FLuSe (#59) by DFT-HSE06 -> calculated least direct gap 3.58 eV
rhombohedral CuI (#166) by HSE06+D3 -> calculated least direct gap 2.98 eV, density 6.29 g/cm³, energy above competing phases -51 meV/atom [expt.: CuI (marshite, F-43m): density = 5.63 g/cm³; CuI (γ, zincblende, F-43m): band gap = 3.12 eV (0 K, direct)]
Cs2O6S2 (#186) by DFT-HSE06 -> calculated least direct gap 6.96 eV
GeSe (#164) by DFT-HSE06 -> calculated least direct gap 2.04 eV [expt.: GeSe (orthorhombic layered, Pnma): smallest direct gap = 1.21 eV (300 K, photoreflectance)]
ZnIn2Se4 (Pmm2) by DFT-HSE06 -> calculated least direct gap 1.06 eV [expt.: ZnIn2Se4 (phase not stated): smallest direct gap = 2.0 eV]
LaNaS2 (#5) by DFT-HSE06 -> calculated least direct gap 3.33 eV
Ag2Au3S4Se (#12) by DFT-HSE06 -> calculated least direct gap 0.96 eV, calculated band gap with spin-orbit coupling 0.90 eV
Rb2Sn2O3 (Pmn21) by DFT-HSE06 -> calculated least direct gap 3.42 eV
La2O6TiZn (#148) by DFT-HSE06 -> calculated least direct gap 4.85 eV [expt.: La2O6TiZn (P21/c): band gap = 3.9 eV (powder, diffuse reflectance)]
Na3YBr6 (P-31c) by r2SCAN+rVV10 -> calculated least direct gap 5.00 eV
BiF4K (#123) by DFT-HSE06 -> calculated least direct gap 6.60 eV
PS2Sc2Tl (#164) by DFT-HSE06 -> calculated least direct gap 1.96 eV
I2La2Pb (#164) by DFT-HSE06 -> calculated least direct gap 0.70 eV
BiSb3Se6 (#31) by DFT-HSE06 -> calculated least direct gap 1.43 eV
BaH6Li2Ra (#123) by DFT-HSE06 -> calculated least direct gap 3.31 eV
AsCuK6O2 (#12) by DFT-HSE06 -> calculated least direct gap 1.53 eV
Ag2Ba2O3 (#12) by DFT-HSE06 -> calculated least direct gap 3.48 eV
B2Hg3O6 (#167) by DFT-HSE06 -> calculated least direct gap 4.16 eV
Na3O4V (#114) by DFT-HSE06 -> calculated least direct gap 5.21 eV
B2O10Rb2Si3 (#43) by DFT-HSE06 -> calculated least direct gap 7.31 eV
tetrarooseveltite (AsBiO4) by DFT-HSE06 -> calculated least direct gap 4.53 eV
LaInTe2 (R-3m) by DFT-HSE06 -> calculated least direct gap 1.57 eV
S3Sn2Tl2 (#15) by DFT-HSE06 -> calculated least direct gap 1.32 eV
chalcopyrite As2SiZn by DFT-r2SCAN -> calculated least direct gap 1.43 eV [expt.: smallest direct gap = 2.12 eV (300 K, reflectance spectra)]
alpha-AlLiO2 (#166) by DFT-HSE06 -> calculated least direct gap 8.56 eV
α-B by DFT-HSE06 -> calculated least direct gap 2.50 eV [expt.: B (amorphous): smallest direct gap = 2.08 eV (298 K, onset of direct absorption, tentative assignment, 0.37 um film, optical absorption)]
LiSr2CuO4 (I4/mmm) by DFT-HSE06 -> calculated least direct gap 2.67 eV
Bi3Cl4O4Y (#25) by DFT-HSE06 -> calculated least direct gap 3.80 eV
F4KO2Tl3 (#11) by DFT-PBE -> calculated least direct gap 1.65 eV
PbSO3 (P21/m) by DFT-HSE06 -> calculated least direct gap 4.51 eV
BaO5Si2 (#31) by DFT-r2SCAN -> calculated least direct gap 5.69 eV
rock-salt LaP (Fm-3m) by DFT-HSE06 -> calculated least direct gap 0.49 eV